DFT results

monoclinic titanium iridium platinum silicide Ti2IrPtSi4 (Pm, No. 6) / PET-OMat-S (machine-learned potential) / lowest zone-center optical phonon frequency (negative if imaginary): 59.03 cm⁻¹
monoclinic titanium niobium carbide TiNb5C5 (Cm, No. 8) / DFT-PBEsol / V/N: 11.8 A^3/atom
monoclinic AlBN2 (Cm, No. 8), (100)-plane biaxial strain: -0.8% / DFT-PBEsol / V/N: 8.9 A^3/atom
HfMo2CN2 (P3m1), at 2 GPa / DFT (r2SCAN) / V/N: 12.5 A^3/atom
monoclinic ZrGe3O8 (C2/m, No. 12), pressure: 6 GPa / MACE-MPA-0 (machine-learned potential) / V/N: 10.3 A^3/atom
tetragonal Mg2SnSiN4 (I-4, No. 82) / DFT-PBE / elastic modulus C13: 121.4 GPa / elastic modulus C33: 182.2 GPa / elastic modulus C44: 121.4 GPa / ν (Hill average): 0.272 / isotropic aggregate VP: 7.680 km/s / S-wave velocity of the polycrystalline material: 4.296 km/s
ScGaAl2O6 (R3), +3.6% biaxial strain in the (10-10) plane / DFT (LDA) / hole conductivity effective mass (directional harmonic mean): 1.157 m_e / energy difference ΔE with respect to the unstrained lattice: 27.53 meV/atom / mean in-plane normal stress in the tension-positive convention: 12.80 GPa
monoclinic intermetallic PdNi3Sn4 (Pm, No. 6) / DFT-PBEsol / DOS within ~0.2 eV of EF: 0.292 states/eV per atom
Ru2PtNi (P3m1), -1% biaxial strain in the (0001) plane / DFT (LDA) (remark: doubtful: the average over energy may be far from the value at the Fermi level itself, and can even change the other way) / DOS within ~0.2 eV of EF: 1.294 states/eV per atom
TaSbO5 (I4mm) / SevenNet-0 (machine-learned potential) / V/N: 18.9 A^3/atom
Ge3N4 (P31c), +3.6% uniaxial strain along [0001] / SevenNet-0 (machine-learned potential) / V/N: 13.0 A^3/atom
Sb2Te3, sheet / DFT (LDA) / E_vac − E_VBM: 4.99 eV
orthorhombic chromium sulfide bromide (Pmmn, No. 59), in the ferromagnetic phase / LDA+U / maximum spin magnetic moment on a single atom: 2.898 Bohr magnetons [lab value: CrSBr (orthorhombic FeOCl-type, Pmmn): ordered moment = 3.09 μB (for Cr, 1.8 K, neutron powder diffraction)]
TaW3 (Fm-3m) / RPBE / Fermi-level density of states: 0.433 states/eV per atom / mean magnitude of the group velocity on the Fermi surface: 7.008 10⁵ m/s
tetragonal lanthanum scandium iron oxide La2ScFeO6 (P4/mmm, No. 123) / DFT-PBE (remark: doubtful) / maximum spin magnetic moment on a single atom: 2.174 Bohr magnetons
trigonal ordered In0.5Sc0.5N (P3m1, No. 156) / DFT-PBEsol (remark: without LO-TO splitting) / top zone-centre optical mode: 561 cm⁻¹
t-zirconia / DFT (r2SCAN) / V/N: 11.3 A^3/atom [lab value: volume = 11.13 Å³/atom (diffraction)]
rhombohedral indium aluminum cadmium oxide InAlCdO4 (R3m, No. 160), keeping the InAlZnO4 lattice / SCAN (remark: doubtful) / hole conductivity effective mass (directional harmonic mean): 2.561 m_e
orthorhombic ordered Ge0.75Si0.25O2 (Cmmm, No. 65), (001)-plane biaxial strain: +0.5% / DFT (r2SCAN) / effective mass of electrons: 0.31 m_e
tetragonal ordered Si0.5Ge0.25Sn0.25 (P-4m2, No. 115), uniaxial strain ε = +0.8% along [110] / PET-OMAD-S (machine-learned potential) / energy difference ΔE with respect to the unstrained lattice: 0.338 meV/atom / σ (uniaxial, tension positive): 0.564 GPa
monoclinic intermetallic Nb2W5 (C2/m, No. 12), uniaxial strain ε = +1% along [100] / DFT-PBEsol / DOS within ~0.2 eV of EF: 0.426 states/eV per atom / energy difference ΔE with respect to the unstrained lattice: 1.499 meV/atom / σ (uniaxial, tension positive): 3.026 GPa
AuAgZn6 (R-3m), at 5 GPa / DFT-PBE / calculated band gap: 0.00 eV
CaF2-type cobalt disilicide, pressure: 6 GPa / DFT-PBE / DOS within ~0.2 eV of EF: 0.340 states/eV per atom / mean magnitude of the group velocity on the Fermi surface: 7.513 10⁵ m/s
monoclinic SnGeSiS6 (Cc, No. 9), (001)-plane biaxial strain: -3% / LAK / effective mass of electrons: 0.64 m_e
monoclinic ordered Hf0.5Zr0.5O2 (C2/m, No. 12) / DFT (r2SCAN) / E_f: -3.78 eV atom⁻¹
cubic aluminum scandium oxide AlScO3 (Pm-3m, No. 221) / MACE-MPA-0 (machine-learned potential) / isotropic aggregate VP: 9.598 km/s / S-wave velocity of the polycrystalline material: 5.479 km/s / elastic Debye temperature θD: 853.4 K [lab value: AlScO3 (Pnma): longitudinal speed of sound = 9.25 km/s (polycrystal, bulk density 4.15 g/cm3), transverse speed of sound = 4.86 km/s (polycrystal, bulk density 4.15 g/cm3)]
monoclinic ordered GeS0.5Te0.5 (Pm, No. 6), (001)-plane biaxial strain: -0.8% / DFT-PBE (remark: without LO-TO splitting) / top zone-centre optical mode: 252 cm⁻¹
purple plague (AuAl2) / DFT-PBEsol / V/N: 18.0 A^3/atom [lab value: volume = 18.00 Å³/atom (diffraction)]
PbSnTe2 (Pmm2) / DFT (LDA) / V/N: 31.2 A^3/atom
cubic calcium titanium bismuth oxide Ca2TiBiO6 (Fm-3m, No. 225) / DFT-PBEsol / E_f: -2.30 eV atom⁻¹
scheelite-type thorium germanate, (001)-plane biaxial strain: -1.5% / DFT (r2SCAN) / hole conductivity effective mass (directional harmonic mean): 1.585 m_e / energy difference ΔE with respect to the unstrained lattice: 5.766 meV/atom / mean in-plane normal stress in the tension-positive convention: -4.870 GPa
orthorhombic silver zinc tin telluride Ag2ZnSnTe4 (Ama2, No. 40) / SevenNet-0 (machine-learned potential) / B0: 34 GPa